According to r2SCAN, BaMg2In2N4 (P-3m1) has a theoretical density of 5.65 g/cm3 and an atomisation energy per atom of 3.79 eV atom⁻¹.
At the evGW0 level, AlOCl (Pmmn) shows a calculated energy gap of 9.20 eV.
At the a Pourbaix diagram (r2SCAN+rVV10, with tabulated energies of ions and oxides) level, Bi2TeSe2 (Pnma) shows a highest atomic fraction in aqueous or gaseous species (excluding O and H atoms) at pH 1 over the potential range −0.7 to 0.7 V of 100 %, a V(O-containing solid products)/V(parent) at maximum ΔG_pbx over −0.7 to 0.7 V, pH 1 of 0.0 and a max. ΔG_pbx (pH 1, −0.7 to 0.7 V) of 0.61 eV atom⁻¹.
According to PBE0, Na(ClO4)Ne4 (F-43m) has a calculated energy gap of 8.37 eV.
According to r2SCAN, GdNi4As2 (P42/mnm) has a cell volume per atom of 14.0 Å3/atom.
According to PBE, LaCrN3 (Pm-3m) has a calculated energy gap of 0.00 eV.
According to r2SCAN, U3ON2 (C2/m) has a highest magnetic moment on any atom of 1.80 μB, a magnetisation μ_0M of 0.00 T, an unsigned degree of spin polarisation at E_F of 0.0 % and an energy of the lowest non-ferromagnetic order relative to the ferromagnetic state of -28 meV per magnetic atom.
At the r2SCAN+rVV10 level, Tl2HSBr (P21/m) shows an E_form of -0.55 eV atom⁻¹.
At the r2SCAN+rVV10 level, MgMnS2 (Pmma) shows a cell volume per atom of 17.3 Å3/atom.
At the r2SCAN level, Ba2RuO3(BO3) (P4bm) shows a highest magnetic moment on any atom of 1.24 μB, a magnetisation μ_0M of 0.00 T and an energy of the lowest non-ferromagnetic order relative to the ferromagnetic state of -116 meV per magnetic atom.
At the r2SCAN+rVV10 level, PaOF3 (P2/m) shows a cell volume per atom of 21.5 Å3/atom.
At the r2SCAN level, Cs2Li3CrTe4 (Ibam) shows a net magnetic moment μ of 0.30 μB/atom.
At the r2SCAN+U level, K2CuFeF6 (Fm-3m) shows an E_form of -2.56 eV atom⁻¹.
According to r2SCAN, Ba3LaCu3NiO8 (C2/c) has a highest magnetic moment on any atom of 1.53 μB, a magnetisation μ_0M of 0.00 T and an energy of the lowest non-ferromagnetic order relative to the ferromagnetic state of -67 meV per magnetic atom.
At the r2SCAN, by a search for non-collinear orders level, antiperovskite Mn3IrN (Pm-3m) shows a net magnetic moment (non-collinear calculation) of 0.00 μB per formula unit.
According to PBE, Na6Li3As (Pmmn) has a net magnetic moment μ of 0.00 μB/atom.
According to r2SCAN+U, Ca5Ni2O8 (Immm) has a highest magnetic moment on any atom of 1.72 μB, a magnetisation μ_0M of 0.00 T and an energy of the lowest non-ferromagnetic order relative to the ferromagnetic state of -1 meV per magnetic atom.
According to r2SCAN, CaFeVO5 (P212121) has a theoretical density of 3.79 g/cm3, an energy relative to the most stable decomposition products of 62 meV per atom and an atomisation energy per atom of 5.74 eV atom⁻¹.
As measured, Li3PO4 (Pnma) has an optical gap of 8.37 eV (single crystal, 78 K, optical absorption edge at K = 100 cm-1). At the HSE06 level, Li3PO4 (I-42m) shows a calculated energy gap of 8.00 eV.
At the r2SCAN level, CuZn2AlSe4 (I-42m) shows an electronic part of the relative permittivity at the r²SCAN level of 6.73.
According to PBE, LuCo5 (P6/mmm) has a highest magnetic moment on any atom of 1.60 μB, a magnetisation μ_0M of 1.04 T, an unsigned degree of spin polarisation at E_F of 82 % and an energy of the lowest non-ferromagnetic order relative to the ferromagnetic state of 70 meV per magnetic atom.
According to HSE06, CsCuBr2 (Cmcm) has a calculated energy gap of 3.55 eV.
Measurements on Li3AlP2 (orthorhombic) find a density of 1.866 g/cm³ (X-ray density). According to PBE, Li3AlP2 (Ibam) has a theoretical density of 1.83 g/cm3, an energy relative to the most stable decomposition products of -70 meV per atom and an atomisation energy per atom of 3.30 eV atom⁻¹.
According to PBE, cubic manganese hexafluorozirconate has a cell volume per atom of 17.9 Å3/atom.